Computed values

beta-MoGe2 [#139] | r2SCAN+SOC | average volume per atom: 15.0 Å³/atom [observed: MoGe2 (Pnma): volume 15.65 Å³/atom (diffraction)]
In2SeS [P2/m], 1 + 1 superlattice | SevenNet-l3i5 (machine-learned potential) (remark: doubtful: it relaxed to a cell whose proportions differ from the given one's by over 8%) | average volume per atom: 28.4 Å³/atom
TiNb4In [#38] | PET-OMat-S (machine-learned potential) | average volume per atom: 18.7 Å³/atom
Ti10VCr [P-62m], 1 + 1 superlattice | SevenNet-0 (machine-learned potential) | average volume per atom: 16.6 Å³/atom
Os4Al [#87] | optPBE-vdW | average volume per atom: 14.5 Å³/atom
omega-Ta [P6/mmm] | MACE-MPA-0 (machine-learned potential) | average volume per atom: 18.7 Å³/atom [observed: Ta (P-421m): volume 18.41 Å³/atom (diffraction)]
CaCoRuSiGe [#99], (2+2) SL | r2SCAN | average volume per atom: 16.4 Å³/atom
In3Ga3As2Sb4 [#21], (2+2) SL | MACE-MPA-0 (machine-learned potential) | average volume per atom: 24.6 Å³/atom
WC2 [#166] | r2SCAN | average volume per atom: 8.5 Å³/atom
Mg3Cd3Se2Te4 [#8] | PET-OMat-S (machine-learned potential) | average volume per atom: 32.8 Å³/atom
Co2CuSn [#38] | PET-OMat-S (machine-learned potential) | average volume per atom: 13.3 Å³/atom
HgCdSSe [#160] | Stillinger-Weber (force field) | average volume per atom: 26.4 Å³/atom
TiMgGa [#194] | PET-MAD-S 1.6 (machine-learned potential) | average volume per atom: 17.1 Å³/atom
Cr4Fe2AlGa [#59], (2+2) SL | r2SCAN | average volume per atom: 11.4 Å³/atom
VGeO2 [#166] | PET-OMat-S (machine-learned potential) | average volume per atom: 12.8 Å³/atom
Au2Zn3Cu3 [#59], (2+2) SL | PET-OMat-S (machine-learned potential) | average volume per atom: 14.4 Å³/atom
delafossite CuScO2 [#166] | PBEsol | average volume per atom: 12.6 Å³/atom [observed: volume 12.75 Å³/atom (diffraction)]
TiNbCoNiCu2 [#156], (1+1) SL | PBEsol | average volume per atom: 12.6 Å³/atom
Ru3P2 [P-3m1] | PET-OMAD-S (machine-learned potential) | average volume per atom: 13.5 Å³/atom
W2IrRh [#51], (2+2) SL | AM05 | average volume per atom: 14.4 Å³/atom
Ti3Nb3Si2 [#25], (1+1) SL | PBEsol | average volume per atom: 15.7 Å³/atom
BaCaPt4Bi2Sb2 [#6], (1+1) SL | PBEsol | average volume per atom: 24.0 Å³/atom
Ca2Pb4Te3Se3 [#47], (1+1) SL | PBEsol | average volume per atom: 30.4 Å³/atom
NiPtO4 [#164], (1+1) SL | r2SCAN+rVV10 | average volume per atom: 10.6 Å³/atom